NbWS4 [P-6m2], +0.5% biaxial strain parallel to (0001) by DFT-LDA -> cell volume per atom 17.7 Å^3/atom
ZnCd3S4 [P-43m] by MACE-MPA-0 (machine-learned potential) -> G_VRH 17.73 GPa, polycrystalline Young's modulus (Hill) 47.96 GPa, c11 66.27 GPa, c12 48.00 GPa, c44 27.59 GPa, polycrystalline Poisson's ratio ν (Hill average) 0.352
Al6P2AsSb3 [Pmm2] by DFT (PBEsol) -> mass per unit volume 3.686 g cm⁻³, average nearest-neighbour interatomic distance 2.505 angstrom, unit-cell edge length a 4.139 angstrom, unit-cell edge length b 4.139 angstrom, lattice constant c 17.46 angstrom, avg. NN distance at the Al site (4 neighbors) 2.533 angstrom
luzonite AlGa3As4 [P-43m] by PBEsol+D3 -> cell volume per atom 22.7 Å^3/atom
demicheleite-(Br) (BiSBr), -4.5% biaxial strain parallel to (100) by HSE06@PBE -> calculated direct band gap 2.700 eV; vs experiment: BiSBr (Pnma): smallest direct gap 2.25 eV (nanostructure, optical absorption)
TiNb3CN3 [P4/mmm], +1% biaxial strain in the (001) plane by r2SCAN meta-GGA (remark: doubtful) -> energy relative to the unstrained structure 3.744 meV/atom
MoReS3Se [P-6m2], +3% biaxial strain parallel to (0001) by r2SCAN+rVV10 -> calculated band gap E_g 0.00 eV
Ni4N [Pm-3m] by revPBE -> cell volume per atom 10.6 Å^3/atom
Zr2N2O [P1], -3% axial strain in the [001] direction by DFT (PBE) -> energy relative to the unstrained structure 7.370 meV/atom, uniaxial stress σ (positive in tension) -5.890 GPa
α-NaS [P-62m], +2% biaxial strain in the (0001) plane by DFT (PBE) -> cell volume per atom 23.6 Å^3/atom; vs experiment: unstrained NaS (R-3m): volume 26.23 Å³/atom (diffraction)
Zn2Mn3O8 [C2/m] by r2SCAN meta-GGA -> highest spin moment of any atom 2.858 μB
Fe2CoNi [P2/m] by PET-OMat-S (machine-learned potential) -> cell volume per atom 11.3 Å^3/atom